NiAl2 [P-3m1] by r²SCAN+rVV10 -> mean atomic volume 13.4 Å3/atom
LiVS₃ [Cm] by GGA-PBEsol -> harmonic average of the effective mass of holes over crystal directions 1.474 m₀, Voigt–Reuss–Hill shear modulus 4.76 GPa, VRH Young's modulus 13.21 GPa, v_L (polycrystal) 3.278 km/s
WC-type MoN [P-6m2], +1.2% shear strain between [11-20] and [0001] by r2SCAN meta-GGA -> mean NN distance 2.168 angstrom, minimum first-shell coordination distance d_min of N 2.168 angstrom, distance from N to its farthest first-shell neighbor 2.190 angstrom
CaCo₃B₂ [P6/mmm] by WC -> N(E) within ~0.2 eV of E_F 0.361 states/eV per atom
VSb4 [C2/c] by r2SCAN meta-GGA (remark: doubtful: it relaxed to a cell whose proportions differ from the given one's by over 8%) -> N(E) within ~0.2 eV of E_F 0.178 states/eV per atom, degree of spin polarisation around E_F 29.15 %, largest local magnetic moment (spin contribution) 2.520 Bohr magnetons
ZrSnO₄ [Cmmm], under 2 GPa pressure by GGA-PBEsol (remark: without LO-TO splitting) -> highest phonon wavenumber at q = 0 (without LO–TO splitting) 757 cm⁻¹
InSi2 [R-3m] by HSE12s -> B_0 56 GPa
Cs₂PdH₂ [I4/mmm] by evGW@r²SCAN -> theoretical E_g 2.77 eV
CaAg2Ga3 [P6/mmm] by PET-OMAD-S (machine-learned potential) -> B_0 68 GPa
Ti₃N [R3̄c] by GGA-PBEsol -> mean atomic volume 13.4 Å3/atom
Sn₁₁C [P3m1] by DFT-LDA -> N(E) within ~0.4 eV of E_F 0.234 states/eV per atom
Mo3Rh [Pm-3n] by LAK -> N(E) within ~0.2 eV of E_F 1.203 states/eV per atom
TiGeO₄ [I4̄m2], -1.2% (110) biaxial strain by HISS -> mean atomic volume 10.6 Å3/atom
In₄S₂Te₃Se [P1], +2% (010) biaxial strain by HSE06 hybrid DFT -> theoretical minimum direct band gap 1.907 eV, strain-induced change in total energy 2.458 meV per atom, ⟨σ_∥⟩ (tension positive) 0.570 GPa
Ta₃ZrW₂C₃ [P3m1] by HISS -> theoretical E_g 0.00 eV
ZrCu₅ [P6/mmm] by r2SCAN meta-GGA -> formation enthalpy -0.06 eV atom⁻¹
MgSO4 [Pmn21] by r2SCAN meta-GGA -> Voigt–Reuss–Hill shear modulus 52.05 GPa, VRH Young's modulus 129.8 GPa, total-energy difference E − E_Cmcm 28.81 meV per atom, Hill-averaged Poisson ratio 0.247, v_L (polycrystal) 7.018 km/s
ordered Sn₀.₇₅Ge₀.₂₅O₂ [P4̄m2], -2% (110) biaxial strain by r2SCAN meta-GGA -> mean atomic volume 12.6 Å3/atom
CdSnCl₆ [R3̄] by SevenNet-l3i5 (machine-learned potential) -> lowest q = 0 optical phonon frequency ν_opt (minus sign if imaginary) 51.70 cm⁻¹
Lu₂ScZrP₄ [P2/m] by optB88-vdW -> N(E) within ~0.2 eV of E_F 0.221 states/eV per atom
LaRhNiZn [R3m] by PET-OMat-S (machine-learned potential) -> c44 16.77 GPa, Hill-averaged Poisson ratio 0.304, v_L (polycrystal) 3.599 km/s, S-wave velocity of the polycrystalline material 1.909 km/s, elastic Debye temperature θ_D 236.2 K
Hf8Al3Pb [P422] by PET-OMat-S (machine-learned potential) -> mean atomic volume 21.1 Å3/atom
Ag₂SiS₃ [Cc] by MS0 -> mean atomic volume 21.3 Å3/atom
defect chalcopyrite cadmium gallium sulfide [I4̄] by r2SCAN meta-GGA -> mean atomic volume 22.8 Å3/atom [experiment: volume 22.37 Å³/atom (diffraction)]
ZrWS₄ [Cm] by DFT-LDA -> N(E) within ~0.2 eV of E_F 0.531 states/eV per atom
Hf₂SnSSe₅ [Cm] by PET-OMat-S+D3(BJ) (machine-learned potential) -> formation enthalpy -1.01 eV atom⁻¹
ordered CaSe₀.₈Te₀.₂ [I4/m], -3% (001) biaxial strain by r2SCAN meta-GGA -> out-of-plane strain normal to (001) 1.062 %
ZrIn₂ [Fddd] by MACE-MPA-0 (machine-learned potential) (remark: without LO-TO splitting) -> highest phonon wavenumber at q = 0 (without LO–TO splitting) 175 cm⁻¹
CdBe₂S₂Se [Imm2], [100] axis strained uniaxially by +1.6% by r2SCAN meta-GGA -> theoretical E_g 2.33 eV
In4AlSb5 [I-4m2], +2.25% shear strain between [110] and [001] by vdW-DF2 -> lowest q = 0 optical phonon frequency ν_opt (minus sign if imaginary) 29.94 cm⁻¹
Sc₄GaAlN₆ [Amm2] by DSH -> theoretical minimum direct band gap 1.979 eV
NiPtBi₂ [P3̄m1] by r2SCAN meta-GGA -> lowest q = 0 optical phonon frequency ν_opt (minus sign if imaginary) 89.80 cm⁻¹